DFT results

indium aluminum nitride (In2AlN3) in Cmc21 by r2SCAN -> lattice thermal conductivity κa at 300 K from r2SCAN BTE calculations 44.94 W/m·K, BTE-calculated b-direction phonon thermal conductivity κph at 300 K in r2SCAN 50.91 W/m·K, phonon thermal conductivity along the c axis at 300 K from r2SCAN Boltzmann transport calculations 52.73 W/m·K, r2SCAN BTE mean free path Λ50 at 50% thermal conductivity accumulation at 300 K 413.4 nm, mean κ_lat at 300 K with no phonon–isotope scattering (r2SCAN phonon BTE) 49.80 W/m·K, relative weight of four-phonon processes in the scattering of heat-conducting phonons at 300 K (r2SCAN Boltzmann transport) 4.0 %
BeP2 in I41/amd by r2SCAN+rVV10 -> crystal density 2.52 g/cc, energy relative to competing phases 61 meV atom⁻¹, cohesive energy Ec 4.00 eV per atom [lab value: BeP2 (phase not stated): density = 2.49 g/cm³]
Th3B2C3 in P2/m by r2SCAN -> plasma energy ħω_p (r2SCAN) 3.46 eV, ρ(300 K) for 8 nm × 8 nm wire from r2SCAN 46.2 μΩ cm, phonon-limited resistivity at 77 K from the Ziman formula (r2SCAN) 6.61 μΩ cm, Drude mean free time of electrons at 300 K from the r2SCAN functional 8.3 fs, phonon-limited (1/ρ)(dρ/dT) at T = 300 K 0.404 % per K, ρ_max/ρ_min over crystal directions in r2SCAN 4.87
α-Nb2C in Pnma by r2SCAN -> λ × mean-squared phonon energy from r2SCAN (SOC correction included, if any) 229 meV², logarithmic moment ω_log of the Eliashberg spectral function at the r2SCAN level, after any spin-orbit correction 26.0 meV
chromium cobalt boride (CrCoB3) in Cmcm by r2SCAN -> bulk modulus K 259 GPa
CdIn4As4Se in R3m by HSE06 -> calculated smallest direct gap 0.44 eV
bismuth molybdenum oxide (Bi6MoO12) in P21 by r2SCANh -> calculated smallest direct gap 3.62 eV, calculated band gap with SOC 3.15 eV, crystal density 8.22 g/cc, energy relative to competing phases 22 meV atom⁻¹
calcium praseodymium chromium oxide (CaPrCrO4) in Cmc21 by r2SCAN+U, with HSE06's ε∞ -> static dielectric constant 20.3
bismuth selenide (Bi3Se4) in R-3m by r2SCAN+rVV10 -> heat of formation -0.34 eV per atom [lab value: formation enthalpy = -204.5 kJ/mol, or -0.3028 eV/atom (powder, 298 K, EMF of concentration cells)]
sodium lithium zinc selenide (NaLiZnSe2) in P3m1 by r2SCAN -> net magnetic moment μ 0.00 μB/atom
zinc titanium oxide (Zn3Ti2O7) in Cmc21 by r2SCAN -> net magnetic moment μ 0.00 μB/atom
nickel indium niobium oxide (Ni2InNbO6) in R3 by r2SCAN+U -> net magnetic moment μ 0.00 μB/atom
chromium titanium oxide (Cr2TiO8) in Pnnm, temperature: 300 by Boltzmann equation in PET-MAD, on a structure that the potential relaxed and DFT didn't -> relative coherence contribution to the lattice thermal conductivity at 300 K (BTE, machine-learned potential) 39.42 %, four-phonon scattering fraction for heat-carrying phonons at 300 K (BTE, MLIP) 22.7 %, phonon MFP at 50% of cumulative κL at 300 K from the Boltzmann transport equation with an MLIP 1.9 nm, BTE-calculated a-axis lattice thermal conductivity κL at T = 300 K using a machine learning potential (MLP) 1.09 W/m·K, BTE-calculated LTC along the b axis at 300 K using a machine-learning force field (MLFF) 1.48 W/m·K, c-axis lattice thermal conductivity at 300 K from the Boltzmann transport equation with a machine-learned potential 2.01 W/m·K
Cu2HgSnTeS3 in Cm by r2SCAN -> cell volume per atom 23.4 Å^3/atom
Sr3GeBr2 in C2/m by HSE06 -> heat of formation -1.45 eV per atom
intermetallic ZrFeCo in Imma, (110) face by r2SCAN -> workfunction 3.79 eV